DFT results

DFT (PBEsol) gives ordered GaAs0.8Sb0.2 (Cm, No. 8) a bulk modulus K of 65 GPa. DFT (PBEsol) gives a (11-20)-oriented ZrMoN2 surface (P-6m2, No. 187) (7.3 Å thick) an electron work function of 3.83 eV. DFT (PBEsol) gives indium substituting for cobalt (In_Co) in CoRh2O4 (I41/amd, No. 141) (1 out of 4) (remark: doubtful: the moment doesn't fit the electron count, so bands are partly filled on this k-mesh) a cell spin magnetic moment of 2.314 Bohr magnetons and a largest local spin magnetic moment μ_spin of 2.284 Bohr magnetons. DFT (PBE) gives a (11-20)-oriented AlBNP surface (P3m1, No. 156) (6.3 Å thick) a conduction band minimum below the vacuum level of 3.39 eV. DFT (PBE) predicts that antimony substituting for tin (Sb_Sn) in TiSn3S8 (R-3m, No. 166) (1 out of 12) has a calculated largest Eg near the Fermi energy of 0.234 eV and a calculated occupied-unoccupied gap of 0.000 eV. DFT (PBEsol) predicts that MgCd3S2Te2 (R3m, No. 160) has a V/N of 28.9 Å^3/atom. HSE06@PBE gives a (1 0 0)-oriented ordered Ga0.5Al0.5N surface (Pmn21, No. 31) (7.9 Å thick) a calculated smallest direct gap of 3.365 eV. DFT (PBE) gives CoCu (C2/m, No. 12) a shortest nearest-neighbor distance of 2.448 angstrom. r2SCANh predicts that ordered Hf0.75Zr0.25O2 (Amm2, No. 38) has a calculated largest Eg near the Fermi energy of 5.872 eV and a calculated occupied-unoccupied gap of 5.872 eV. HSE06@PBE predicts that the (0 1 0) facet of diaspore (HAlO2) (Pnma, No. 62) (4.3 Å thick) has a calculated band-gap energy of 5.75 eV. DFT (r2SCAN) predicts that ordered Sn0.5Ge0.5Sb (I-42d, No. 122) (remark: doubtful: the k-mesh, or the interpolation on it, may be too coarse) has a density of states N(E) averaged over approximately EF ± 0.4 eV of 0.481 states/eV per atom. hybrid DFT (HSE06) predicts that La4ScIn3O12 (P-1, No. 2) (remark: doubtful: it includes the strain energy of another functional's geometry) has a LaInO3–LaScO3 mixing energy (Pnma endmembers as reference) of 0.336 meV per atom. DFT (PBEsol) gives a (1 0 0)-oriented NbMo2 surface (Fmmm, No. 69) (6.3 Å thick) an average nearest-neighbor distance of 2.590 angstrom, a distance between the top and bottom atomic planes of the slab of 4.819 angstrom and a shortest nearest-neighbor distance of 2.550 angstrom. MACE-MPA-0 (machine-learned potential) predicts that the (010) surface of Pb2ZrTiO6 (Amm2) (16.0 Å film) has a γ_surf of 0.63 J/m². HSE06@PBE predicts that a two-dimensional crystal of Si2Ge2H has a conduction band minimum below the vacuum level of 3.36 eV. DFT (LDA) predicts that neutral antisite niobium on the antimony sublattice (Nb_Sb) in Nb3Sb (P42/mmc, No. 131) (biaxially strained by -2.4% in the (001) plane, cell of 32 atoms) has an avg. 1NN radial relaxation around the defect (+ outward, − inward) of -0.014 angstrom and a maximum host-atom displacement Δr_max of 0.024 angstrom. SevenNet-l3i5 (machine-learned potential) gives the (11-20) surface of rhombohedral BiAlO3 (R3c) (10.8 Å film) a γ_surf of 1.05 J/m². DFT (PBEsol) gives ordered Hf0.25Zr0.75O2 (Pmm2, No. 25) a calculated largest Eg near the Fermi energy of 4.021 eV and a calculated occupied-unoccupied gap of 4.021 eV. PET-OMat-S (machine-learned potential) predicts that Ga2Al3P2As3 (Imm2, No. 44) has a V/N of 22.5 Å^3/atom. PET-OMAD-S (machine-learned potential) gives a neutral beryllium vacancy (V_Be) (12-fold site) in Be4CuAl (Cm, No. 8) (36-atom supercell at -4.5% equibiaxial strain parallel to (110), pure elements as reservoirs) a defect formation energy of 0.27 eV. DFT (PBEsol) gives Hg9Zn9P2S16 (Cm) (close pair) (remark: doubtful: the reference from which the result counts may be unsound) a pair association energy (negative favors association) of 0.251 eV. DFT (PBE) gives Si4C3Ge (I-42m) a cell length a of 4.707 angstrom and a unit cell dimension c of 9.278 angstrom. WC predicts that the (100) surface of Hg5S4Se (I-4m2) (4.2 Å film) has an ionization potential (IP) of 5.52 eV. DFT (PBE) predicts that the (11-20) facet of greenockite (CdS) (4.1 Å thick) (remark: doubtful: it includes the strain energy of another functional's geometry) has a γ_surf of 0.27 J/m². DFT (r2SCAN) predicts that neutral copper in an interstitial position (Cu_i) in ZnO (Zn-rich environment, 36 atoms per supercell) (remark: doubtful: it includes the strain energy of another functional's geometry) has a defect formation energy of 3.09 eV. rev-vdW-DF2 gives SnSb2Te4 (R-3m, No. 166) a V/N of 32.6 Å^3/atom. Experiment gives it a volume of 31.94 Å³/atom (diffraction). DFT (PBE) predicts that S substituting for N (site 5 of 6) in Ga2AlN3 (Cm) (8.33% S) has a cell length a of 12.03 angstrom, a b-axis length of 3.244 angstrom, a unit cell dimension c of 7.735 angstrom, a mean distance between the dopant and its 4 nearest neighbours of 2.296 angstrom and a ΔV_atom/V_atom of 6.541 %. DFT (LDA) predicts that the (11-20) surface of CuPt-ordered GaAlAs2 (R3m) (4.0 Å film) has a γ_surf of 0.71 J/m². revPBE gives a neutral arsenic vacancy (V_As) (site 4 of 5) in ordered In0.4Al0.6As (Cm, No. 8) (30-atom supercell) (remark: doubtful) a cell spin magnetic moment of 0.001 Bohr magnetons and a largest local spin magnetic moment μ_spin of 0.000 Bohr magnetons. DFT (r2SCAN) predicts that InSb has a cell length a of 6.558 angstrom. Experiment gives it a = 6.476 Å (zincblende). HSE06@PBE gives SnGeSi4O12 (C2, No. 5) a calculated band-gap energy of 5.52 eV. DFT (LDA) gives a two-dimensional crystal of SnO (Pmn21, No. 31) (2-layer-thick film) an ionization potential (IP) of 5.42 eV. Measurements on SnO (P4/nmm) find an ionisation energy of 4.65 eV (film, p-type, measured in air, photoelectron spectroscopy in air).